Calculated properties

Crystal & Symmetry & Case & experimental value & Method & Result \\
\hline
KFeS2 & C2/c & - & a = 7.084, b = 11.303, c = 5.394 Å (diffraction, on the paper's own axes) & PBE & length of lattice vector a 7.104 angstrom; unit cell dimension b 11.50 angstrom; c 5.277 angstrom \\
TiMoS3Te & P3m1 & - & - & PBE+D3(BJ) & length of lattice vector a 3.316 angstrom; c 12.08 angstrom \\
In4Te2SeS & P3m1 & - & - & PBE+D3(BJ) & length of lattice vector a 4.153 angstrom; c 16.92 angstrom \\
Ti2Si3C5 & P3m1 & - & - & PBE & length of lattice vector a 3.186 angstrom; c 13.20 angstrom \\
Ge3SSeTe & P3m1 & - & - & PBEsol & length of lattice vector a 3.956 angstrom; c 9.907 angstrom; theoretical density 5.645 g/cm^3; mean nearest-neighbour distance 2.684 angstrom; min. internuclear distance 2.589 angstrom \\
La2Y2N3F3 & Pm & Sr at the La position (next to 4 F and 3 N), 25% Sr doping & - & PBEsol & length of lattice vector a 6.056 angstrom; unit cell dimension b 3.729 angstrom; c 7.012 angstrom; average of the 7 shortest interatomic distances from the doping site 2.604 angstrom; per-atom volume change ΔV/V0 0.024 % \\
Hf2TiN3 & Immm & - & - & PBE & length of lattice vector a 3.158 angstrom; unit cell dimension b 4.454 angstrom; c 9.453 angstrom; theoretical density 11.16 g/cm^3; mean nearest-neighbour distance 2.218 angstrom; min. internuclear distance 2.213 angstrom \\
GaP & R-3m & - & - & PBE & length of lattice vector a 3.883 angstrom; c 19.30 angstrom \\